Simulation summary

Compound & Symmetry & System & Method & Remark & Result & experiment \\
\hline
Cu3S2Se & P3m1 & at 3 GPa & GGA-PBE & - & density of states within about 0.2 eV of the Fermi level 0.772 states/eV per atom & - \\
TaNbVN$_3$ & #174 & biaxially strained by +1% in the (11$\bar{2}$0) plane & GGA-PBE & doubtful & density of states within about 0.2 eV of the Fermi level 0.191 states/eV per atom & - \\
HfTiNbVN$_4$ & #10 & - & GGA-PBE & - & density of states within about 0.2 eV of the Fermi level 0.470 states/eV per atom; spin polarisation near the Fermi level 10.21 %; largest spin moment on one atom 1.358 μB & - \\
NiSiBr6 & P4/mmm & - & LDA+U & - & density of states within about 0.2 eV of the Fermi level 0.576 states/eV per atom & - \\
HfCo$_2$PdSi$_4$ & #6 & biaxially strained by -0.75% in the (010) plane & GGA-PBE & - & density of states within about 0.2 eV of the Fermi level 0.464 states/eV per atom; energy relative to the unstrained cell 1.236 meV/atom; mean in-plane stress, positive in tension -1.710 GPa & - \\
GaAlNAs & P3m1 & +2.4% uniaxial strain along [11-20] & GGA-PBEsol & - & density of states within about 0.2 eV of the Fermi level 0.092 states/eV per atom; energy relative to the unstrained cell 3.188 meV/atom; uniaxial stress, positive in tension 2.878 GPa & - \\
Li$_2$AgBi & #216 & uniaxial strain ∥ [001]: +0.5% & LDA & - & density of states within about 0.2 eV of the Fermi level 0.075 states/eV per atom & - \\
CuGaAsCl & - & 2D form & r²SCAN & - & density of states within about 0.2 eV of the Fermi level 0.478 states/eV per atom & - \\
cubic Laves phase Au$_2$Na & - & uniaxial strain ∥ [110]: +0.75% & GGA-PBE & - & density of states within about 0.2 eV of the Fermi level 0.245 states/eV per atom; energy relative to the unstrained cell 0.272 meV/atom; uniaxial stress, positive in tension 0.608 GPa & - \\
ordered WTe$_{0.75}$S$_{1.25}$ & - & 2D form, +1.5% equibiaxial in-plane strain & SCAN & - & density of states within about 0.2 eV of the Fermi level 0.162 states/eV per atom & - \\
Fe$_2$AsCl & - & 2D form, uniaxially strained by -0.8% along a shortest lattice vector & GGA-PBE & - & density of states within about 0.2 eV of the Fermi level 0.459 states/eV per atom; spin polarisation near the Fermi level 34.51 %; largest spin moment on one atom 2.316 μB & - \\
TiF & #131 & P = 10 GPa & LDA & - & density of states within about 0.2 eV of the Fermi level 0.991 states/eV per atom & - \\
cubic LaFeO$_3$ & #221 & P = 2 GPa & GGA-PBEsol & - & density of states within about 0.2 eV of the Fermi level 0.480 states/eV per atom; spin polarisation near the Fermi level -64.50 %; largest spin moment on one atom 2.367 μB & LaFeO3 (Pnma) at ambient pressure: ordered moment = 3.77 μB (powder, for Fe, time-of-flight neutron diffraction) \\
Fe$_5$Ni$_3$ & #21 & biaxially strained by -1% in the (001) plane & LDA & - & density of states within about 0.2 eV of the Fermi level 0.843 states/eV per atom; spin polarisation near the Fermi level -56.11 %; largest spin moment on one atom 2.648 μB & - \\
MnCoNiPb & F-43m & on the lattice of MnCoNiSn & rVV10 & - & density of states within about 0.2 eV of the Fermi level 0.904 states/eV per atom; mean Fermi velocity 3.108 10⁵ m/s; spin polarisation near the Fermi level -45.78 %; largest spin moment on one atom 3.382 μB & - \\
HfTiW2Si4 & Pmm2 & - & r²SCAN & - & density of states within about 0.2 eV of the Fermi level 0.429 states/eV per atom & - \\
Sn$_2$C$_3$Si$_3$ & #156 & - & optB86b-vdW & - & density of states within about 0.2 eV of the Fermi level 0.317 states/eV per atom & - \\
B2 ScRu & Pm-3m & - & GGA-PBE & - & density of states within about 0.2 eV of the Fermi level 0.965 states/eV per atom; mean Fermi velocity 4.977 10⁵ m/s; shear modulus (Hill average) 54.71 GPa; Young's modulus (Hill average) 145.5 GPa; elastic constant C11 242.3 GPa; elastic constant C12 92.60 GPa & Young's modulus = 155 GPa (B2) \\
Ba$_2$FeTaO$_6$ & #123 & +3% shear deformation between [001] and [110] & LAK & - & density of states within about 0.2 eV of the Fermi level 0.089 states/eV per atom; spin polarisation near the Fermi level -42.61 %; largest spin moment on one atom 4.100 μB & - \\
MoRu & P4/mmm & - & GGA-PBE & - & density of states within about 0.2 eV of the Fermi level 1.086 states/eV per atom; mean Fermi velocity 5.878 10⁵ m/s & - \\
L10 NiFe & P4/mmm & - & r²SCAN & - & density of states within about 0.2 eV of the Fermi level 0.610 states/eV per atom; mean Fermi velocity 5.046 10⁵ m/s; spin polarisation near the Fermi level -53.27 %; shear modulus (Hill average) 82.83 GPa; Young's modulus (Hill average) 217.9 GPa; elastic constant C11 355.4 GPa & - \\
Ta$_2$Si & #140 & - & GGA-PBE & - & density of states within about 0.2 eV of the Fermi level 0.550 states/eV per atom & - \\
CuInSn$_2$O$_6$ & #25 & uniaxial ε_[001] = +2.4%, ε$_⊥$ = 0 & GGA-PBEsol & - & density of states within about 0.2 eV of the Fermi level 0.234 states/eV per atom; spin polarisation near the Fermi level -75.74 %; largest spin moment on one atom 0.195 μB; energy relative to the unstrained cell 2.510 meV/atom; uniaxial stress, positive in tension 2.397 GPa & - \\
HfPtSi$_2$ & #26 & biaxially strained by -2.4% in the (010) plane & PBE+SOC & - & density of states within about 0.2 eV of the Fermi level 0.482 states/eV per atom & - \\
GaZn & #123 & same cell size and shape as AgZn & GGA-PBE & - & density of states within about 0.2 eV of the Fermi level 0.340 states/eV per atom; mean Fermi velocity 15.81 10⁵ m/s & - \\
La$_2$FeAlO$_6$ & #123 & P = 20 GPa & vdW-DF-cx & - & density of states within about 0.2 eV of the Fermi level 0.261 states/eV per atom; spin polarisation near the Fermi level -62.68 % & - \\
HfWCN & #31 & - & r²SCAN & - & density of states within about 0.2 eV of the Fermi level 0.632 states/eV per atom & - \\
ordered CdSe$_{0.75}$S$_{0.25}$ & #221 & - & RPBE & doubtful & density of states within about 0.2 eV of the Fermi level 0.121 states/eV per atom & - \\
NiCu & #59 & biaxially strained by +0.75% in the (001) plane & GGA-PBEsol & - & density of states within about 0.2 eV of the Fermi level 0.974 states/eV per atom; mean Fermi velocity 2.322 10⁵ m/s; spin polarisation near the Fermi level -46.13 %; largest spin moment on one atom 0.311 μB; energy relative to the unstrained cell 0.924 meV/atom; mean in-plane stress, positive in tension 2.240 GPa & - \\
Sr$_2$NbZrO$_6$ & #123 & - & GGA-PBEsol & - & density of states within about 0.2 eV of the Fermi level 0.238 states/eV per atom & - \\
Cu$_2$SnAg & #187 & - & RPBE & - & density of states within about 0.2 eV of the Fermi level 0.449 states/eV per atom; mean Fermi velocity 8.556 10⁵ m/s & - \\
ordered Hf$_{0.25}$Ti$_{0.75}$Si & #6 & - & vdW-DF-cx & - & density of states within about 0.2 eV of the Fermi level 0.290 states/eV per atom & - \\